First-principles data

| formula | space group | case | functional | remark | result | experimental value |
|---|---|---|---|---|---|---|
| Ba2ZnAsBi | No. 46 | +1.6% strain applied along the [100] axis | PBE | - | a-axis length 7.040 Å; lattice constant b 7.137 Å; lattice parameter c 14.02 Å; ρ 5.882 g cm⁻³; average nearest-neighbor distance ⟨d_NN⟩ 2.977 Å; distance from bismuth to the closest atom in its first coordination shell 2.916 Å | - |
| Fe-Pt-Co compound Fe2PtCo | No. 139 | constrained to the Fe2PtPd lattice | LDA | - | magnetization M 1.86 μB/atom | - |
| KTiAsCl2 | No. 187 | - | GW (G₀W₀@PBE) | - | calculated E_gap 1.08 eV | - |
| YbMg2Sb2 | P-3m1 | +1.5% biaxial strain in the (0001) plane, other dimensions held | PBEsol | 4f levels left out | energy relative to the unstrained structure 4.336 meV/atom; average in-plane stress (tensile positive) 1.640 GPa | - |
| sinoite (disilicon dinitride oxide) | - | (001) biaxial strain, ε = +1% | MACE-MPA-0 (machine-learned potential) | - | atomic volume 12.4 A^3/atom | unstrained Si2N2O (Cmc21): volume = 11.82 Å³/atom (diffraction) |
| hafnium tin oxide Hf3SnO8 | No. 215 | at p = 10 GPa | HSE06@PBE | - | calculated minimum direct band gap 6.088 eV | - |
| Pt5Ga3 | Cmmm | at 5 GPa | PBE | - | average DOS within approximately ±0.2 eV of the Fermi level 0.339 states/eV per atom | - |
| hcp magnesium | - | at p = 1.5 GPa | r2SCAN | - | ρ_0λ along c 9.369 10⁻¹⁶ Ω m² | - |
| AsTaF8 | No. 65 | - | HSE06@PBE | - | calculated minimum direct band gap 4.528 eV | - |
| YGa2AlN4 | Pm | +1.6% uniaxial strain along [100] | HSE06@PBE | - | calculated minimum direct band gap 3.147 eV | - |
| gallium oxide (Ga2O3) | No. 148 | constrained to the Al2O3 lattice | PBEsol | - | G_Hill 115.6 GPa; VRH-averaged elastic modulus E 307.5 GPa; elastic tensor component C11 541.5 GPa; elastic tensor component C12 263.7 GPa; elastic tensor component C13 197.2 GPa | unstrained Ga2O3 (β, C2/m): shear modulus = 88 GPa (298 K, Voigt average of measured single-crystal stiffnesses), Young's modulus = 261 GPa (single crystal, thin suspended crystal, nanomechanical resonator) |
| gadolinium yttrium arsenide GdYAs2 | No. 166 | - | PET-OMat-S (machine-learned potential) | - | B_0 70 GPa | - |
| barium zirconium tin oxide Ba4Zr3SnO12 | No. 123 | (001) biaxial strain, ε = -2% | MACE-MPA-0 (machine-learned potential) | without LO-TO splitting | top zone-centre optical mode 672 cm-1 | - |
| cobalt nickel silicide Co3NiSi8 | No. 65 | - | PBE | - | average DOS within approximately ±0.4 eV of the Fermi level 0.270 states/eV per atom | - |
| Sn4S2SeTe | No. 65 | - | PET-OMAD-S (machine-learned potential) | - | formation energy -0.37 eV/atom | - |
| Ir-Cu-Al compound IrCuAl | No. 156 | - | PET-OMat-S (machine-learned potential) | - | lowest q = 0 optical phonon frequency ν_opt (minus sign if imaginary) 84.34 cm-1 | - |